* V2O3 (R-3m, rhombohedral), at 4 GPa: GGA-PBEsol electronic density of states near the Fermi level (within about 0.2 eV) 0.359 states/eV per atom
* PdNi3Si4 (Pm): GGA-PBEsol E_f -0.57 eV per atom
* InAs, +2% axial strain along [111] at fixed cross-section: GFN1-xTB (tight binding) (remark: without LO-TO splitting) highest-frequency Γ mode without LO–TO splitting 221 cm⁻¹ [expt.: unstrained InAs (F-43m): highest zone-centre phonon 215 cm⁻¹ (polycrystal, far-infrared reflectivity)]
* ZrTiSi2 (Pmn21, orthorhombic), (001) plane strained biaxially by -2.4%, remaining dimensions unchanged: GGA-PBEsol electronic density of states near the Fermi level (within about 0.2 eV) 0.301 states/eV per atom
* delta′-Ti2N, biaxially strained by -1.5% in the (001) plane: r²SCAN Fermi-level density of states 0.370 states/eV per atom, total energy per atom referenced to zero strain 8.922 meV/atom, average in-plane stress (σ_xx + σ_yy)/2 (tensile > 0) -7.897 GPa
* Ti8Al4CN3 (P-3m1), -1% biaxial strain in the (0001) plane: CHGNet 0.3.0 (machine-learned potential) total energy per atom referenced to zero strain 1.401 meV/atom, average in-plane stress (σ_xx + σ_yy)/2 (tensile > 0) -1.953 GPa
* B3N2P (Imm2, orthorhombic), [001]–[100] shear strain: +1.5%: MACE-MPA-0 (machine-learned potential) (remark: without LO-TO splitting) highest-frequency Γ mode without LO–TO splitting 687 cm⁻¹
* TiN, -0.75% [110] uniaxial strain: GGA-PBEsol lowest zone-centre optic mode frequency (negative when imaginary) 532.0 cm⁻¹
* KBiHf2O6 (Pmm2), -3% uniaxial strain along [010]: r²SCAN unit-cell edge length a 4.103 Å, length of lattice vector b 8.028 Å, lattice parameter c 4.196 Å, ρ_calc 8.424 g/cm^3, ⟨d_NN⟩ 2.123 Å, distance from hafnium to the closest atom in its first coordination shell 1.976 Å
* Ga2InSbAs2 (P3m1, trigonal): vdW-DF-C09 second-order elastic constant C44 23.84 GPa, Hill-averaged Poisson ratio 0.274, empirical Vickers hardness estimate 4.230 GPa, v_L (polycrystal) 4.106 km s⁻¹, S-wave velocity of the polycrystalline material 2.291 km s⁻¹, Debye temperature from elastic constants 252.3 K
* Ti2CGe MAX phase (P63/mmc), -1.5% uniaxial strain along [0001]: GGA-PBE (remark: doubtful: it includes the strain energy of another functional's geometry) total energy per atom referenced to zero strain 5.426 meV/atom
* TaN (P63mc): GGA-PBE (remark: doubtful) Fermi velocity averaged over the Fermi surface 2.778 10⁵ m/s
* CuBr, free-standing 2D crystal: r²SCAN EA 3.43 eV
* Na2Pb2Cl3I3 (P-4m2), at 2 GPa: GGA-PBE (remark: doubtful) lattice parameter c 12.60 Å
* SnGeSi6 (Cm, monoclinic), Cm site ordering, fraction of unlike pairs = 50%: GFN1-xTB (tight binding) atomic volume 23.3 Å³ per atom
* ScInAl2O6 (R3), -3% biaxial strain in the (0001) plane: GGA-PBEsol (remark: doubtful) hole effective mass (harmonic mean over directions) 1.464 m₀